Calculated properties

L10 AuCu (P4/mmm), biaxial ε∥ = +1.5%, (001) plane by PBEsol+D3(BJ) -> calculated band-gap energy 0.0 eV
ScAl3N4 (P3m1), on the lattice of GaAl3N4 by DFT-PBEsol -> calculated band-gap energy 2.9 eV
cubic strontium difluoride (Fm-3m), at p = 12 GPa by DFT (LDA) -> calculated band-gap energy 7.5 eV
rock-salt CdTe (Fm-3m) by DFT-HSE06 -> calculated band-gap energy 0.0 eV; vs observed: CdTe (cubic, F-43m): band gap 1.45 eV
CdZnS2 (R3m) by r2SCAN+rVV10 -> calculated band-gap energy 1.8 eV
GaBAs2 (P-4m2), biaxial ε∥ = -1.2%, (001) plane by DFT-HSE06 -> calculated band-gap energy 1.0 eV
SbAl3As4 (P-43m) by HSE06+D3(BJ) -> calculated band-gap energy 0.0 eV
BN (F-43m), +2% biaxial strain in the (110) plane by DFT-PBE -> calculated band-gap energy 4.3 eV; vs observed: unstrained BN (cubic, F-43m): band gap 6.4 eV
In2ScN3 (P-3m1) by GW (G₀W₀@PBEsol) -> calculated band-gap energy 1.9 eV
zinc-blende BP (F-43m), -2% uniaxial strain along [111] by DFT-HSE06 -> calculated band-gap energy 1.9 eV; vs observed: unstrained BP (F-43m): band gap 2.0 eV (300 K)
Al2AsP (P-4m2) by HSE06@PBE -> calculated band-gap energy 1.9 eV
cubic BaF2 (Fm-3m), at 8 GPa by GW (G₀W₀@LDA) -> calculated band-gap energy 10.4 eV; vs observed: BaF2 (cubic fluorite, Fm-3m) at ambient pressure: band gap 11.0 eV
AlBN2 (Pm), +5.4% shear, axes [010] and [100] by DFT (LDA) -> calculated band-gap energy 1.4 eV
rock-salt magnesium selenide, at p = 6 GPa by DFT-r2SCAN -> calculated band-gap energy 2.6 eV; vs observed: MgSe (zinc blende, F-43m) at ambient pressure: band gap 4.05 eV (300 K)
brucite MgH2O2 (P-3m1), biaxial ε∥ = +1%, (0001) plane by GW (G₀W₀@LDA) -> calculated band-gap energy 7.5 eV
zinc-blende AlAs (F-43m) by DFT-HSE06 -> calculated band-gap energy 2.2 eV; vs observed: band gap 2.16 eV (approximate)
antifluorite disodium selenide, biaxial ε∥ = +2%, (001) plane by HSE06@PBE -> calculated band-gap energy 2.8 eV
rock-salt strontium monotelluride (Fm-3m) by GW (G₀W₀@PBE) -> calculated band-gap energy 2.8 eV; vs observed: smallest direct gap 3.6 eV (optical spectroscopy)
thallium indium sulfide-III by HSE06@PBE -> calculated band-gap energy 0.7 eV; vs observed: TlInS2 (monoclinic layered, C2/c): band gap 2.23 eV (300 K, optical measurements)
LuBi2O4Cl (P4/mmm) by HSE06@PBE -> calculated band-gap energy 2.4 eV
cubic zinc(II) sulfide by GW (G₀W₀@PBE) -> calculated band-gap energy 3.4 eV; vs observed: band gap 3.6 eV (sphalerite)
PbSb2O6-type CaSb2O6 (P-31m) by DFT-r2SCAN -> calculated band-gap energy 3.6 eV; vs observed: band gap 5.0 eV (powder, optical)
zinc-blende InSb (F-43m), at 8 GPa by PBEsol0 -> calculated band-gap energy 1.7 eV; vs observed: InSb (zinc blende, F-43m) at ambient pressure: band gap 0.24 eV
zinc-blende FeN (F-43m) by DFT (LDA) -> calculated band-gap energy 0.0 eV
zinc-blende boron monoarsenide by PBE+D4 -> calculated band-gap energy 1.2 eV; vs observed: band gap 1.81 eV (cubic)
Ba3CdF8 (Pm-3m) by HSE06@PBE -> calculated band-gap energy 6.8 eV
calcite-type cadmium(II) carbonate, at p = 6 GPa by PBE0@PBE -> calculated band-gap energy 5.8 eV
AgTi3 (I4/mmm) by DFT-PBEsol -> calculated band-gap energy 0.0 eV
LuCuS2 (P3m1) by DFT-HSE06 -> calculated band-gap energy 2.3 eV
zinc-blende ZnSe, biaxial ε∥ = -0.75%, (001) plane by HSE06@PBE -> calculated band-gap energy 2.4 eV; vs observed: unstrained ZnSe (F-43m): band gap 2.58 eV (298 K, direct)
Heusler TiRu2Al by WC -> calculated band-gap energy 0.0 eV
wurtzite gallium(III) nitride (P6_3mc), -3% uniaxial strain parallel to [0001] by GLLB-SC -> calculated band-gap energy 3.3 eV; vs observed: unstrained GaN (wurtzite, P63mc): band gap 3.44 eV (300 K)